First-principles data

Task: estimate the PET-OMat-S (machine-learned potential) result for CoAgCu (#156).
Answer: second-order elastic constant C44 36.50 GPa, polycrystalline Poisson's ratio ν (Hill average) 0.346, polycrystalline longitudinal elastic wave velocity v_l 4.490 km/s, polycrystalline transverse sound velocity 2.179 km/s and Θ_D (elastic) 305.1 K

Task: estimate the PBE result for NaGaSe2 (I-42d).
Answer: CBM effective mass 0.21 mₑ

Q: What does PBE give for Mg3PbS4 (Pm-3m)?
A: The V/N is 20.7 Å3/atom.

Q: What does MACE-MPA-0 (machine-learned potential) give for NiCuAl (#156)?
A: The V/N is 12.4 Å3/atom.

Q: What does PBE give for ordered CdS0.25Se0.25Te0.5 (#156) (-1.5% isotropic strain within the (0001) plane)?
A: The V/N is 31.1 Å3/atom.

Q: What does PET-OMat-S (machine-learned potential) give for Cr5FeSe3Te3 (#156) (-1% isotropic strain within the (0001) plane)?
A: The strain energy is 1.291 meV atom⁻¹ and the direction-averaged in-plane stress σ_ip (positive for tension) is -0.973 GPa.

Q: What does r2SCAN give for In3GaSe4 (I-42m)?
A: The lattice parameter a is 8.132 Å, the c-axis lattice parameter is 6.591 Å, the calculated density is 5.562 g/cm3, the mean NN distance is 2.676 Å, the min. Ga–1NN distance is 2.440 Å and the d_max from Ga to its first coordination shell is 2.440 Å.

Task: estimate the SevenNet-0 (machine-learned potential) result for ilmenite TiFeO3 (uniaxially strained by +2% along [0001], zero transverse strain).
Answer: strain energy 2.231 meV atom⁻¹ and axial stress under uniaxial loading (tensile positive) 3.271 GPa

Q: What does PET-OMAD-S+D3(BJ) (machine-learned potential) give for ordered Mg0.2Zn0.8S (#160)?
A: The V/N is 19.3 Å3/atom.

Task: estimate the PBE+D3(BJ) result for Sr4GeBr4 (#215).
Answer: V/N 40.7 Å3/atom

Q: What does HSE06@PBE give for ordered In0.5Al0.5P0.5As0.5 (#160) (-1% isotropic strain within the (10-10) plane)?
A: The calculated electronic band gap is 1.53 eV.

Task: estimate the GFN1-xTB (tight binding) result for NbMoS4 (#187) (uniaxial strain ε = -0.75% along [11-20]).
Answer: electronic DOS in a window of about ±0.2 eV centered on the Fermi energy 0.737 states/eV per atom, strain energy 0.303 meV atom⁻¹ and axial stress under uniaxial loading (tensile positive) -0.879 GPa

Q: What does LDA give for ordered Hg0.4Zn0.6Se0.2Te0.8 (#44) (-3% isotropic strain within the (001) plane)?
A: The d_max from Zn to its first coordination shell is 2.590 Å and the (001) out-of-plane strain is 3.882 %.

Task: estimate the PBEsol result for Hg3AsSe4I (#186) (under 1.5 GPa pressure).
Answer: lattice parameter a 7.699 Å, c-axis lattice parameter 9.423 Å, calculated density 7.687 g/cm3, mean NN distance 2.572 Å, min. Se–1NN distance 2.426 Å and d_max from Se to its first coordination shell 2.647 Å
In experiments on Hg3AsSe4I (P63mc) at ambient pressure, a = 7.705, c = 10.001 Å (single crystal, 293 K, single-crystal X-ray diffraction).

Task: estimate the LDA result for anatase (titanium(IV) oxide).
Answer: V/N 11.1 Å3/atom
Measurements on it find a volume of 11.36 Å³/atom (diffraction).

Task: estimate the CHGNet 0.3.0 (machine-learned potential) result for ordered Hf0.5Zr0.5O2 (#115) (under 16 GPa pressure) (remark: without LO-TO splitting).
Answer: top zone-centre optical mode 709 cm⁻¹

Q: What does r2SCAN give for Au4NCl (#119) (under 4 GPa pressure)?
A: The electronic DOS in a window of about ±0.2 eV centered on the Fermi energy is 0.174 states/eV per atom.

Task: estimate the LDA result for simple cubic Bi (Pm-3m) (remark: doubtful).
Answer: average Fermi velocity 17.54 10⁵ m/s

Q: What does PBE+D3(BJ) give for MoReS4 (#187) (under 1 GPa pressure)?
A: The electronic DOS in a window of about ±0.2 eV centered on the Fermi energy is 0.548 states/eV per atom.

Task: estimate the r2SCAN result for Sr2HfTiO6 (P4mm) (remark: doubtful: it includes the strain energy of another functional's geometry).
Answer: formation energy from the elements -3.59 eV/atom

Task: estimate the LDA result for Sn3Ge3N8 (Pm) (-3% biaxial strain in the (001) plane).
Answer: CBM effective mass 0.20 mₑ

Task: estimate the rev-vdW-DF2 result for FeNiCl4 (C2/m).
Answer: formation energy from the elements -0.79 eV/atom

Task: estimate the GFN1-xTB (tight binding) result for W2SSe3 (Pmn21) (+1.8% shear strain between [100] and [010]).
Answer: strain energy 0.303 meV atom⁻¹ and shear stress σ_s 0.290 GPa

Q: What does PET-OMAD-S (machine-learned potential) give for Ta4C3N (#221)?
A: The formation energy from the elements is -0.80 eV/atom.